Calculated properties

Compound; Space group; System; Functional; Remark; Result; lab value
Ge4Si5O18; C2; -; DD-r2SCANH with spin-orbit coupling; -; excess of the smallest direct bandgap over the fundamental bandgap at the DD-r2SCANH level 0.13 eV; -
Bi6PbO12; P1; -; DFT-HSE06; -; "calculated minimum vertical gap between the valence and conduction bands 1.88 eV; calculated band gap including spin-orbit coupling 1.70 eV"; -
(SF3)(BF4); I222; (211) surface; r2SCAN+rVV10; -; surface formation energy 0.1 J m-2; -
SnMgN2; R-3m; carriers: electrons; PBEsol, with HSE06's band energies; -; "share of electron resistivity from LA and TA phonon scattering (nearest 5%) 5 %; electron density-of-states effective mass (HSE06) 0.20 m_e"; -
InZnCdOF5; Cmm2; -; r2SCAN+rVV10; -; compression modulus 112 GPa; -
Cs2GeO3; P63; -; DFT-r2SCAN; -; volume 25 A^3/atom; Cs2GeO3 (P21/c): volume = 22.51 Å³/atom (diffraction)
Rh4Sc2O9; P-3c1; -; DFT-r2SCAN; -; compression modulus 226 GPa; -
In2Zr6N (111); Fm-3m; -; DFT-r2SCAN; -; work function 4.0 eV; -
BaGeO2; Pnma; -; r2SCAN+rVV10; -; formation enthalpy -2.3 eV atom⁻¹; -
ordered Hg0.5Cd1.5InAsS2; Pm; -; DFT-HSE06; -; calculated band gap E_g 0.7 eV; -
Ta8CN7; Fm-3m; -; Meep, on r2SCAN; -; "WGP extinction ratio at 248 nm 16.2 dB; optical transmission through the wire-grid polarizer (WGP) at 248 nm 47 %"; -
Au3Cr7O12; P-62m; -; r2SCAN+U; -; theoretical density 7.73 g/cm³; -
Hg2Au2ThRa5; P4/mmm; -; anisotropic Eliashberg theory in PBEsol; -; T_c obtained by solving the anisotropic Eliashberg equations 1.2 K; -
Co2MgO4; P4122; -; DFT-r2SCAN; -; "theoretical density 5.07 g/cm³; formation energy with respect to competing phases 79 meV/atom; cohesive energy (E_coh) 4.98 eV atom⁻¹"; -
MgFeF4; Cmmm; temperature: 300; Boltzmann equation in the hybrid HSE06; without scattering by spins; "average lattice thermal conductivity at 300 K from the Boltzmann transport equation (HSE06) 9.00 W/(m·K); smallest eigenvalue of κ_lat (HSE06, phonon BTE, T = 300 K) 7.34 W/(m·K); anisotropy factor κ_lat(max)/κ_lat(min) at T = 300 K from the BTE with the HSE06 hybrid functional 1.54"; -
ordered Ta0.5Nb2.5Sn; P42/mcm; -; Eliashberg theory (on r2SCAN's linear response, with PBEsol's spin-orbit correction); -; "clean-limit coherence length (r2SCAN, with any SOC correction) 6 nm; λ × mean-squared phonon energy from r2SCAN (SOC correction included, if any) 386 meV²; α²F-weighted log-average phonon energy from r2SCAN, including any correction for SOC 12.6 meV"; -
Bi2OF4; R-3m; -; r2SCAN+rVV10; -; compression modulus 84 GPa; -
WCu3O6; Pa-3; temperature: 300; Boltzmann equation in r2SCAN+U; -; "mean phonon Γ/ω (r2SCAN+U, 300 K) 5.6 %; relative coherence contribution to the lattice thermal conductivity at 300 K (r2SCAN+U) 35 %"; -
HgCu; Pm-3m; -; r2SCAN+rVV10; -; formation enthalpy 0.2 eV atom⁻¹; -
NbZnLiO4; Imma; -; r2SCANh; -; formation enthalpy -2.4 eV atom⁻¹; -
Ta2Li4O7; P-1; -; DFT-r2SCAN; -; "theoretical density 6.23 g/cm³; formation energy with respect to competing phases 30 meV/atom; cohesive energy (E_coh) 6.01 eV atom⁻¹"; -
Cu2SrSiTe4; I-42m; temperature: 600, bands: hse06, carriers: electrons, doping: 19; AMSET without the carriers' screening of phonons (r2SCAN's bands fitted to HSE06's, with spin-orbit coupling); -; "AMSET electron drift mobility at T = 600 K 40 cm²/Vs; second-best-axis μ_n at 600 K computed with AMSET 40 cm²/Vs; POP share of the total electron scattering rate at 600 K (pure crystal) 97 %; Fröhlich scattering rate for electrons in the pristine material at 600 K 107.8 per ps; AMSET carrier mobility at an n-type doping level of 10¹⁹ cm⁻³ and T = 600 K 36 cm²/Vs; AMSET n-type conductivity at 600 K for n = 10¹⁹ cm⁻³ 58 S/cm"; -
Sn2PbRh3 (20-21); P-62m; -; DFT-r2SCAN; -; work function 4.5 eV; -
In8GeO8; Fm-3m; (111) surface; DFT-PBEsol; -; work function 4.2 eV; -